First-principles data

Crystal & Symmetry & System & Method & Remark & Result & expt. \\
\hline
cubic H4 Pb1 & I-43m & - & rev-vdW-DF2 & - & energy of formation 0.52 eV/atom & - \\
tetragonal C1 S2 & P4_2/mnm & external pressure of 1.5 GPa & HSE06+BSE & - & binding energy of the lowest direct exciton 1.469 eV; energy of the lowest bright exciton 2.055 eV & - \\
monoclinic C4 Nb2 Ti3 & C2/m & - & PET-OMat-S (machine-learned potential) & - & volume 11.7 Å³/atom & - \\
monoclinic Mo1 Nb10 & C2/m & - & HSEsol & - & volume 17.2 Å³/atom & - \\
monoclinic Se2 Te1 Ti1 & Pm & +3.6% strain applied along the [100] axis & rev-vdW-DF2 & doubtful & energy relative to the unstrained cell 8.239 meV/atom & - \\
triclinic C8H6F3NO & P-1 & - & PET-OMat-S+D3(BJ) (machine-learned potential) & - & volume 10.0 Å³/atom & volume = 10.30 Å³/atom (150 K, diffraction) \\
Ti3Si4Ge2 & C2 & - & PBEsol & - & density of states within about 0.2 eV of the Fermi level 0.410 states/eV per atom & - \\
CaTiBr5 & C2/c & - & PBEsol & - & volume 30.1 Å³/atom & - \\
hexagonal Cs1 Pb1 Sb1 & P6_3mc & - & PBEsol & without LO-TO splitting & top optical phonon 140 cm-1 & - \\
orthorhombic Ir1 Ni5 Ta1 Ti1 & Pmm2 & ε_biax = -1.5% in the (010) plane & PET-OMat-S (machine-learned potential) & - & energy relative to the unstrained cell 6.364 meV/atom; mean in-plane stress, positive in tension -5.582 GPa & - \\
β-SnSe & Cmcm & - & r2SCAN+rVV10 & - & volume 26.6 Å³/atom & SnSe (Fm-3m): volume = 27.27 Å³/atom (diffraction) \\
tetragonal Cd2 Se1 Sn2 Te3 & I4/mmm & - & LDA & - & density of states within about 0.2 eV of the Fermi level 0.259 states/eV per atom & - \\
B3N2P & Fmm2 & at 2 GPa & r2SCAN+D3(BJ) & - & longest distance from P to its first shell of neighbours 1.850 Å; change in volume -5.559 % & - \\
trigonal As1 Ca1 O6 P1 & P312 & - & HSE12 & - & theoretical band gap 7.06 eV & - \\
β-SnS & Cmcm & -1% biaxial strain in the (010) plane & r2SCAN & - & lattice constant a 4.046 Å; lattice constant b 11.86 Å; lattice constant c 4.048 Å; density 5.156 g/cm³; mean distance to the nearest neighbour 2.579 Å; shortest distance from Sn to its first shell of neighbours 2.579 Å & unstrained SnS (orthorhombic, Pnma): density = 5.22 g/cm³ (298 K) \\
monoclinic O8 P2 Sn1 Sr1 & C2/m & - & HSE06 & - & mean electron mass 0.61 m_e & - \\
KIrS2 & R-3m & - & MACE-MPA-0 (machine-learned potential) & - & shear modulus (Hill average) 35.67 GPa; Young's modulus (Hill average) 90.68 GPa; elastic constant C11 150.9 GPa; elastic constant C12 41.17 GPa; elastic constant C13 35.14 GPa; elastic constant C33 89.59 GPa & - \\
monoclinic Co2 Nb3 Si4 V1 & C2 & - & PET-OMat-S (machine-learned potential) & - & lowest optical phonon at the zone centre (negative if imaginary) -28.62 cm⁻¹ & - \\
SnSi4C3Ge2 & Imm2 & -0.5% biaxial strain in the (100) plane & rev-vdW-DF2 & - & theoretical band gap 0.00 eV & - \\
tetragonal As1 Co2 Mg1 P1 & I4mm & - & MACE-MPA-0 (machine-learned potential) & - & volume 13.9 Å³/atom & - \\
orthorhombic Ba1 Cu2 Se4 Si1 & I222 & - & HSE06 & - & longest distance from Ba to its first shell of neighbours 3.403 Å & - \\
ilmenite-type CdSnO3 & - & - & QSGW & - & theoretical band gap 3.72 eV & band gap = 3.07 eV (ilmenite) \\
FeCo3Ni2 & Cmmm & - & r2SCAN & - & lattice constant a 3.441 Å; lattice constant b 10.53 Å; lattice constant c 3.602 Å; density 8.907 g/cm³; mean distance to the nearest neighbour 2.435 Å & - \\
NaAu3HfTe4 & P-43m & +3.6% biaxial strain in the (001) plane & r2SCAN & - & mean electron mass 0.13 m_e & - \\